DFT results

| Compound | Space group | System | Method | Remark | Result | experiment |
|---|---|---|---|---|---|---|
| Ti3VC2N2 | Cmmm | - | MACE-MPA-0 (machine-learned potential) | - | lowest ω_opt(Γ) (< 0 if imaginary) 149.7 cm^-1 | - |
| InGa3P4 | P-43m | on the lattice of InGa3As4 | r2SCAN | - | lowest ω_opt(Γ) (< 0 if imaginary) 85.36 cm^-1 | - |
| CuBS2 | I-42d | - | PBEsol | - | formation enthalpy -0.4 eV/atom | - |
| CuAlO2 | Pna21 | - | M06-SX | - | calculated direct band gap 2.493 eV | - |
| Pb3WO6 | C2/m | - | r2SCAN+rVV10 | - | volume 15 Å³/atom | - |
| BaSrLa4Zn2O10 | I422 | - | PBEsol+U | - | calculated E_gap 3.2 eV | - |
| CsKNa2Te2 | P4mm | - | PBEsol | - | bulk elastic modulus 17 GPa | - |
| hexagonal boron nitride | - | - | vdW-DF-cx | doubtful: it includes the strain energy of another functional's geometry | formation enthalpy -1.3 eV/atom | formation enthalpy = -60.7 kcal/mol (hexagonal, 298 K, combustion calorimetry) |
| Zn5NiO6 | C2/m | +3% shear strain between [100] and [010] | WC | - | total magnetic moment per atom 0.2 μB/atom | - |
| BaSrTlTaO6 | F-43m | - | r2SCAN | - | me* 0.36 m_e | - |
| Au2AlAsS4 | P1 | - | LDA | doubtful: it includes the strain energy of another functional's geometry | formation enthalpy -0.3 eV/atom | - |
| Ga7NSb6 | I-4m2 | - | r2SCAN | - | mass per unit volume 5.683 g/cm³; average distance from each atom to its closest neighbor 2.536 angstrom; cell length a 4.188 angstrom; lattice parameter c 41.07 angstrom; mean Sb-site bond distance (CN = 4) 2.621 angstrom | - |
| AlGa3Se2S2 | Pm | - | r2SCAN | - | me* 0.34 m_e | - |
| Ti3W2Zn | Cmmm | - | r2SCAN | - | volume 16 Å³/atom | - |
| In3Al5P6Bi2 | R3m | - | r2SCAN | - | electronic density of states near the Fermi level (within about 0.4 eV) 0.127 states/eV per atom | - |
| LuAgSSe | R-3m | - | r2SCAN | - | lowest ω_opt(Γ) (< 0 if imaginary) 48.15 cm^-1 | - |
| Sc2NiAg | P4/mmm | - | BEEF-vdW | - | volume 18 Å³/atom | - |
| ScMoN3 | Ama2 | - | HSE06 | without LO-TO splitting | highest optical phonon frequency at Γ 959 cm^-1 | - |
| Ga3NPAs | Imm2 | - | MN15-L | - | calculated direct band gap 0.281 eV | - |
| A15 trichromium silicide | - | -1% biaxial strain in the (111) plane | OFR2 | - | volume 11 Å³/atom | unstrained Cr3Si (Pm-3n): volume = 11.81 Å³/atom (diffraction) |
| Heusler TiNi2Sn | - | - | PBEsol+DMFT | - | calculated E_gap 0.0 eV | band gap = 0 eV (Heusler, a metal, no gap) |
| K2PbSnSb2 | P3m1 | on the lattice of K2PbSnAs2 | r2SCAN | - | average distance from each atom to its closest neighbor 3.032 angstrom; mean Sb-site bond distance (CN = 3) 2.858 angstrom | - |
| TiPdIrAu | I-4m2 | on the lattice of TiPdNiAu | PBEsol | without LO-TO splitting | highest optical phonon frequency at Γ 258 cm^-1 | - |
| β-lead dioxide | P42/mnm | +2.4% biaxial strain in the (100) plane | PBEsol | - | lattice parameter c 3.495 angstrom; mass per unit volume 9.236 g/cm³; average distance from each atom to its closest neighbor 2.166 angstrom; minimum distance from O to its nearest neighbors 2.166 angstrom; maximum distance from O to its first-shell neighbors 2.207 angstrom; strain perpendicular to the (100) plane -3.834 % | unstrained PbO2 (rutile, P42/mnm): a = 4.946, c = 3.379 Å; unstrained PbO2 (β, P42/mnm): density = 9.375 g/cm³ (single crystal) |
| SrMnGe | P4/nmm | +2% uniaxial strain along [001], other dimensions held | PBEsol | - | total magnetic moment per atom 0.7 μB/atom | - |
| Ta5Cr | C2/m | -1% uniaxial strain along [001] | HSEsol | - | volume 17 Å³/atom | - |
| Y2IrSi | Amm2 | +1% uniaxial strain along [001] | PBEsol | - | volume 21 Å³/atom | - |
| Pd | Fm-3m | -1.6% biaxial strain in the (110) plane | PBEsol | - | EPC constant λ 0.330; conduction-electron mean free path at 300 K 8.106 nm | - |
| W3N | P6322 | - | r2SCAN | - | cell length a 5.077 angstrom; lattice parameter c 4.737 angstrom; mass per unit volume 17.77 g/cm³; average distance from each atom to its closest neighbor 2.093 angstrom | - |
| Mg2Cd2STe3 | Cm | -3.6% biaxial strain in the (001) plane | PBEsol | - | calculated E_gap 1.1 eV | - |
| wurtzite zinc oxide | P63mc | +1.5% shear strain between [0001] and [11-20] | PBEsol | without LO-TO splitting | highest optical phonon frequency at Γ 532 cm^-1 | ZnO (P63mc): highest zone-centre phonon = 552 cm⁻¹ (the silent B1 mode, at 10 K, by inelastic neutron scattering, on a single crystal) |
| Ta4CuNiAl4 | Amm2 | - | PBEsol | - | formation enthalpy -0.3 eV/atom | - |